First-principles data

1. Pt2SSe3 (Cm): rev-vdW-DF2 atomic volume 20.0 A^3/atom
2. Ta2ZnSi (Pmmm, no. 47): AM05 atomic volume 15.2 A^3/atom
3. A15 Nb3Ga: LDA atomic volume 16.5 A^3/atom; vs experiment: volume 17.21 Å³/atom (diffraction)
4. Y3Si2I (P-3m1, no. 164): PET-OMat-S (machine-learned potential) atomic volume 27.7 A^3/atom